First-principles data

Formula	Space group	Case	Theory	Remark	Result	experimental value
P₄S₉	P2₁/c	-1% uniaxial strain along [100]	DD-r2SCANH	-	calculated smallest valence-to-conduction band gap at the same k-point 4.168 eV	-
tantalum nitride (Ta₃N₅)	Cmcm	-3% uniaxial strain along [001]	HSE12s	-	calculated smallest valence-to-conduction band gap at the same k-point 2.461 eV	-
alpha-PbO2	Pbcn	-0.8% uniaxial strain along [100]	HSE12	-	calculated band gap 0.46 eV	unstrained PbO2 (β, P42/mnm): optical gap = 1.7 eV
nickel silver sulfide (Ni₂AgS₄)	P2/m	-2.4% biaxial strain in the (001) plane, other dimensions held	hybrid DFT (HSE06)	-	calculated band gap 0.00 eV	-
intermetallic Nb₆Pd₇	R-3m	-	DFT-LDA	-	DOS within ~0.4 eV of E_F 1.076 states/eV per atom	-
C₅As₄	R3c	at 4 GPa	rev-vdW-DF2	-	V/N 12.9 Å3/atom	-
strontium magnesium silver silicide (SrMg₂AgSi)	I4mm	-	PBEsol+SOC	-	DOS within ~0.2 eV of E_F 0.406 states/eV per atom	-
Mg3NiAu2	P4/mmm	-	DFT (r2SCAN)	-	ρ 8.987 g/cm3; average nearest-neighbor distance ⟨d_NN⟩ 2.734 Å; unit-cell edge length a 3.158 Å; unit-cell edge length c 9.735 Å; average Ni-site bond length (8 nearest neighbors) 2.664 Å	-
magnesium tantalum selenide (Mg₂TaSe₃)	P-3m1	-	SevenNet-0 (machine-learned potential)	-	V/N 19.1 Å3/atom	-
intermetallic V₂W₂Mo₃	C2/m	-2.25% biaxial strain in the (001) plane, other dimensions held	DFT (PBEsol)	-	calculated band gap 0.00 eV	-
intermetallic VCo₂Ga	Pm-3m	-	DFT (PBEsol)	-	net magnetic moment μ 0.50 Bohr magnetons per atom	VCo2Ga (L2_1, Fm-3m): saturation moment per atom = 0.487 μB
intermetallic Co₅Ga₄Al	P4/mmm	-0.75% uniaxial strain along [110]	hybrid DFT (HSE06)	-	calculated band gap 0.00 eV	-
TiNi4	R-3m	-	DFT (PBEsol)	-	C13 126.1 GPa; C33 382.9 GPa; C44 58.52 GPa; maximum site-projected spin moment 0.600 μ_B; Poisson's ratio from the Hill-averaged bulk and shear moduli 0.342; isotropic aggregate V_P 5.840 km/s	-
intermetallic MgIrLi₂	F-43m	-	PET-MAD-S 1.6 (machine-learned potential)	-	V/N 14.6 Å3/atom	-
HfTaSnSe6	P3m1	-	HSE06+D3(BJ)	-	calculated band gap 0.00 eV	-
ScZrCoSi2	C2/m	-	AM05	doubtful: it includes the strain energy of another functional's geometry	E_f -0.98 eV per atom	-
gadolinium nickel phosphide (GdNi₂P₂)	I4/mmm	-1.6% uniaxial strain along [100]	DFT (PBEsol)	-	DOS within ~0.2 eV of E_F 0.333 states/eV per atom; spin polarization around the Fermi energy -2.39 %; maximum site-projected spin moment 6.750 μ_B; strain energy per atom 2.663 meV/atom; applied uniaxial stress (σ > 0 for tension) -3.807 GPa	-
Ge₃Sn₈C	P3m1	-	MACE-MPA-0 (machine-learned potential)	-	V/N 28.9 Å3/atom	-
GeSn₂S₄Se₂	C2/m	-	r2SCAN+D3(BJ)	-	E_f -0.44 eV per atom	-
lead hafnium titanium oxide (Pb₅Hf₃Ti₂O₁₅)	R3m	-	hybrid DFT (HSE06)	-	calculated smallest valence-to-conduction band gap at the same k-point 3.871 eV	-
intermetallic Ni₂AgCu₅	Pmm2	-1% uniaxial strain along [100]	DFT (r2SCAN)	-	V/N 11.9 Å3/atom	-
vanadium sulfide (V₂S₅)	P2₁/m	+1% uniaxial strain along [010]	DFT-LDA	-	DOS within ~0.4 eV of E_F 0.260 states/eV per atom	-
L12 SnNi₃	-	+2.4% uniaxial strain along [001]	hybrid DFT (HSE06)	-	calculated band gap 0.00 eV	unstrained SnNi3 (P63/mmc): band gap = 0 eV (metallic, no gap)
barium bismuth tantalum oxide (Ba₂BiTaO₆)	C2/m	-4.5% uniaxial strain along [010], other dimensions held	hybrid DFT (HSE06)	-	CBM effective mass 0.48 mₑ	-